First-principles data

Calculations on the (010) surface of marcasite FeS2 (Pnnm) (5.4 Å film) with HSE06 (remark: doubtful) yield a calculated bandgap of 1.52 eV.
With PBE, we obtain for a (11-20) slab of zinc silicon phosphide (ZnSiP2) (R3m, rhombohedral) (film 3.8 angstroms in thickness) a calculated bandgap of 1.54 eV. Measurements on bulk ZnSiP2 (chalcopyrite, I-42d) find a band gap of 2.07 eV.
Calculations on the (110) surface of ZrGeTe4 (Cmc21) (7.7 Å film) with PBE0@PBE yield a calculated bandgap of 1.64 eV. In the lab, bulk ZrGeTe4 (Cmc21) shows a band gap of 0.5 eV (photoresponse onset).
Calculations on cadmium germanium phosphide chalcopyrite(110) surface (film 6.1 angstroms in thickness) with HSE06@PBE yield a calculated bandgap of 1.18 eV. When bulk CdGeP2 (I-42d) is measured, the band gap is 1.8 eV (0 K).